We ran r2SCAN on lutetium zirconium oxide (Lu2ZrO5) (P1, no. 1) and found that its atomic volume is 13 Å3/atom. We ran r2SCAN on sodium samarium oxide (NaSmO2) (I4_1/amd, no. 141) and found that its atomic volume is 15 Å3/atom. When Sc2Rh5Si (Cmmm) is calculated with r2SCAN, the atomic volume is 15 Å3/atom. We ran r2SCAN on palladium rhodium telluride (PdRh2Te6) (C2/m, no. 12) and found that its atomic volume is 25 Å3/atom. We ran PBEsol on LaGa2 (P6/mmm) and found that its atomic volume is 23 Å3/atom. Experimentally, it has a volume of 23.72 Å³/atom (293 K, diffraction). We ran r2SCAN on Sr4Ti3Nb2O15 (R-3m) and found that its atomic volume is 13 Å3/atom. We ran r²SCAN+rVV10 on TeSe2O6 (P2_1/c, no. 14) and found that its atomic volume is 16 Å3/atom. We ran r²SCAN+U on Ni2Mn3O8 (R-3m) and found that its atomic volume is 11 Å3/atom. When Y3BiS6 (P21/m) is calculated with r2SCAN, the atomic volume is 24 Å3/atom. When strontium copper scandium selenide (SrCuScSe3) (Cmcm, no. 63) is calculated with r2SCAN, the atomic volume is 23 Å3/atom. When Mg16OS15 (I-43m, no. 217) is calculated with r²SCANh, the atomic volume is 22 Å3/atom. We ran HSE06 on Zn27O26S (F-43m) and found that its atomic volume is 12 Å3/atom. We ran HSE06 on calcium aluminum antimonide (Ca3AlSb3) (Pnma, no. 62) and found that its atomic volume is 30 Å3/atom. We ran r2SCAN on the Mo-Pd compound MoPd2 (Immm, no. 71) and found that its atomic volume is 15 Å3/atom. We ran r²SCAN+rVV10 on rubidium mercury selenide (Rb2HgSe2) (Pbam, no. 55) and found that its atomic volume is 35 Å3/atom. When Ni2O5P (I4_1/amd, no. 141) is calculated with r2SCAN, the atomic volume is 10 Å3/atom. We ran r2SCAN on palladium aluminum silicide (PdAl4Si) (R-3m, no. 166) and found that its atomic volume is 17 Å3/atom. When tantalum cobalt silicide (Ta2CoSi2) (C2/m, no. 12) is calculated with r2SCAN, the atomic volume is 14 Å3/atom. We ran r2SCAN on SnLi2TeO6 (Pnn2, no. 34) and found that its atomic volume is 11 Å3/atom. Experimentally, it has a volume of 10.89 Å³/atom (diffraction). When LiGe3SbTe5 (R3m, no. 160) is calculated with r2SCAN, the atomic volume is 28 Å3/atom. We ran r²SCAN+rVV10 on Y2RhGa (P21/m) and found that its atomic volume is 22 Å3/atom. When NiLaGeN (P4/nmm, no. 129) is calculated with r2SCAN, the atomic volume is 16 Å3/atom. We ran r²SCAN+rVV10 on the Sr-Ga-Sn compound SrGaSn (P6_3/mmc, no. 194) and found that its atomic volume is 28 Å3/atom. In the lab, SrGaSn (P63/mmc) shows a volume of 27.91 Å³/atom (diffraction). When defect chalcopyrite CdAl2Te4 (I-4) is calculated with r2SCAN, the atomic volume is 33 Å3/atom.